Compound & Space group & System & Functional & Remark & Result & expt. \\
\hline
Au5Sn & R32, No. 155 & neutral Au antisite on the Sn site, 24-atom simulation cell & DFT (PBE) & - & mean outward shift of the defect site's first shell of neighbours -0.027 Å; largest shift of a host atom 0.044 Å & - \\
galena (lead sulfide) & - & - & DFT (r2SCAN) & - & bulk modulus 57 GPa & bulk modulus = 52.88 GPa (galena, 298 K) \\
chalcopyrite copper gallium telluride & - & (110)-oriented surface, 4.3 Å thick & DFT (PBE) & - & theoretical band gap 1.21 eV & bulk CuGaTe2 (I-42d): band gap = 1.24 eV (at about 300 K) \\
Li4TaNb3O12 & R3, No. 146 & - & MACE-MPA-0+D3(BJ) (machine-learned potential) & - & energy of formation -2.74 eV/atom & - \\
Li4SrCaNb4O14 & Amm2, No. 38 & - & DFT (PBEsol) & doubtful: the cell and its end members may not have kept one structure & energy of mixing from Li2SrNb2O7 and Li2CaNb2O7 in the Cmcm structure 2.532 meV/atom & - \\
CaPbTe2 & - & (11-20) slab, film thickness ~9 Å, {110}-oriented with respect to the parent cubic axes, S in place of the outermost Te & DFT (LDA) & - & electron affinity 3.22 eV & - \\
ordered Zr0.5Ti0.5O2 & P21212, No. 18 & (010)-oriented surface, 7.7 Å thick & DFT (PBEsol) & - & ionization energy 6.30 eV & - \\
Sc5AlN6 & C2/m, No. 12 & (100)-oriented surface, 13.4 Å thick & DFT (PBE) & - & electron affinity 3.21 eV & - \\
C15 lanthanum dialuminide & - & - & DFT (PBEsol) & - & energy of formation -0.51 eV/atom & formation enthalpy = -36 kcal/mol (298 K) \\
Ge2PbSiN4O2 & P1, No. 1 & - & DFT (PBEsol) & doubtful & energy of formation -0.57 eV/atom & - \\
dicobalt boride & I4/mcm, No. 140 & - & SevenNet-l3i5 (machine-learned potential) & - & volume 8.7 Å³/atom & volume = 8.85 Å³/atom (diffraction) \\
Si3Ge2Sn & Imm2, No. 44 & (100)-oriented surface, 8.0 Å film with H-terminated surfaces & DFT (PBEsol) & - & ionization energy 4.40 eV & - \\
wurtzite gallium phosphide & - & (10-10)-oriented surface, 13.4 Å thick & HSE06@PBE & - & ionization energy 5.67 eV & GaP (F-43m): ionisation energy = 6 eV (approximate) \\
Cs2PtCl3F3 & Fmm2, No. 42 & neutral Cl-site vacancy (site 2 of 2), 36-atom simulation cell & DFT (PBEsol) & - & net spin moment of the cell 1 μB; largest spin moment on one atom 0.379 μB & - \\
beta-silicon nitride & P63/m, No. 176 & C atom occupying a N lattice site (site 1 of 2), 1 out of 16 & DFT (PBEsol) & - & lattice constant a 7.690 Å; lattice constant c 2.905 Å; mean distance from the doped site to its 3 nearest neighbours 1.815 Å; change in volume per atom 1.448 % & - \\
cubic rubidium calcium chloride & - & - & DFT (LDA) & - & mean electron mass 0.40 m_e & - \\
Mo6CoAl & Pm-3, No. 200 & - & EAM (force field) & - & volume 15.9 Å³/atom & - \\
TiSiC2 & P3m1, No. 156 & Sb atom occupying a Si lattice site (site 1 of 2), 1 out of 8 & DFT (LDA) & - & net spin moment of the cell 0.999 μB; largest spin moment on one atom 0.128 μB & - \\
GeSi2O6 & C2, No. 5 & N atom occupying an O lattice site (site 2 of 3), N doping level: 4.17% & HSE06@PBE & - & theoretical gap between filled and empty levels 3.103 eV; net spin moment of the cell 1 μB; largest spin moment on one atom 0.294 μB & - \\
B2AsSb & R3m, No. 160 & (11-20)-oriented surface, 7.2 Å thick & revTPSS & - & theoretical smallest direct gap 0.867 eV & - \\
ordered Sn0.875Si0.125 & P-43m, No. 215 & neutral Sn antisite on the Si site, in the tin-rich limit, using a cell of 32 atoms & DFT (LDA) & - & defect formation energy 0.02 eV & - \\
zinc-blende Si0.5Ge0.5 & - & (110)-oriented surface, 6.0 Å film with H-terminated surfaces & DFT (PBE) & - & electron affinity 3.20 eV & - \\
InGaZnO4 & R3m & (11-20) surface, 5.0 Å film & PBE+D3(BJ) & - & ionization energy 5.83 eV & - \\
W2MoSi6 & C222 & - & PET-OMat-S (machine-learned potential) & - & volume 13.6 Å³/atom & - \\